{"formula": "Be2Si2BiSb3", "sg": "C2", "xc": "SCAN+rVV10", "E_form [eV per atom]": 0.1}
{"formula": "Cu2FeBr4", "sg": "I-42m", "xc": "GGA-PBEsol", "E_form [eV per atom]": -0.4}
{"formula": "TiZn2", "sg": "P-3m1", "xc": "optB86b-vdW", "E_form [eV per atom]": -0.1}
{"formula": "InSbS3", "sg": "Cmc21", "xc": "rVV10", "E_form [eV per atom]": -0.5}
{"formula": "TaNb2MoP4", "sg": "P3m1", "xc": "SCAN", "E_form [eV per atom]": -0.9}
{"formula": "ordered AlP0.75Sb0.25", "sg": "I-42m", "xc": "GGA-PBEsol", "E_form [eV per atom]": -0.4}
{"formula": "Cu4SnGeS6", "sg": "Cm", "xc": "HSE", "E_form [eV per atom]": -0.4}
{"formula": "VH4O2Cl2", "sg": "C2/m", "xc": "GGA-PBEsol", "remark": "not the ground state", "E_form [eV per atom]": -1.1}
{"formula": "CaAl2Sb2", "sg": "R-3m", "xc": "PET-OMAD-S (machine-learned potential)", "E_form [eV per atom]": -0.4}
{"formula": "Li2SnGeAs2", "sg": "P1", "xc": "MACE-MPA-0 (machine-learned potential)", "E_form [eV per atom]": -0.2}
{"formula": "ordered Sn0.4375Ge0.375Si0.1875", "sg": "Pm", "xc": "GGA-PBEsol", "E_form [eV per atom]": 0.1}
{"formula": "Pt3ZrS5Te3", "sg": "P3m1", "xc": "MACE-MPA-0 (machine-learned potential)", "remark": "doubtful: it includes the strain energy of another functional's geometry", "E_form [eV per atom]": -0.5}
{"formula": "VRuIr2O8", "sg": "Immm", "xc": "HSE", "E_form [eV per atom]": -1.3}
{"formula": "CuInS2", "sg": "P3m1", "xc": "SOGGA", "E_form [eV per atom]": -0.4, "experiment": "CuInS2 (I-42d): formation enthalpy -0.5744 eV/atom"}
{"formula": "MgAg2SnTe4", "sg": "I-42m", "xc": "GGA-PBEsol", "E_form [eV per atom]": -0.3}
{"formula": "LiSnP", "sg": "R-3m", "xc": "GGA-PBEsol", "E_form [eV per atom]": -0.4}
{"formula": "CaBiS2Cl", "sg": "C2/m", "xc": "AM05", "E_form [eV per atom]": -1.3}
{"formula": "TaW5Ti2", "sg": "I4/mmm", "xc": "HSE", "E_form [eV per atom]": 0.0}
{"formula": "Y2Ni4Ge2SbAs", "sg": "Amm2", "xc": "MS-B86bl", "E_form [eV per atom]": -0.8}
{"formula": "Ru2CoPtNi2Al6", "sg": "I4mm", "xc": "SCAN", "remark": "doubtful: it includes the strain energy of another functional's geometry", "E_form [eV per atom]": -0.9}
{"formula": "Sr2Zn4GaSnGe2", "sg": "Amm2", "xc": "r²SCAN+SOC", "E_form [eV per atom]": -0.4}
{"formula": "NbCoCuAl", "sg": "F-43m", "xc": "r²SCAN", "E_form [eV per atom]": -0.3}
{"formula": "LuIrSi3", "sg": "I4mm", "xc": "GGA-PBEsol", "E_form [eV per atom]": -0.8}
{"formula": "AuCuHgSiS4", "sg": "I-4", "xc": "HSE", "E_form [eV per atom]": -0.4}
{"formula": "Mn2NiMoO6", "sg": "R3", "xc": "GGA-PBEsol", "E_form [eV per atom]": -1.5}
{"formula": "LiCuInAlTe2S2", "sg": "P1", "xc": "HSE", "E_form [eV per atom]": -0.8}
{"formula": "ordered PtIn0.5Ga0.5", "sg": "P4/mmm", "xc": "optPBE-vdW", "E_form [eV per atom]": -0.4}
{"formula": "MoPt2-type WPt2", "xc": "SevenNet-0 (machine-learned potential)", "E_form [eV per atom]": -0.4}
{"formula": "SrMg4S3O2", "sg": "Cm", "xc": "GGA-PBEsol", "E_form [eV per atom]": -1.9}
{"formula": "Mg2CdZn2Te5", "sg": "I-4m2", "xc": "MS-PBEl", "E_form [eV per atom]": -0.6}
{"formula": "Ga2FeAsS3", "sg": "Cm", "xc": "r²SCAN", "remark": "not the ground state", "E_form [eV per atom]": -0.5}
{"formula": "VW7", "sg": "P4/mmm", "xc": "PET-OMAD-S (machine-learned potential)", "E_form [eV per atom]": 0.0}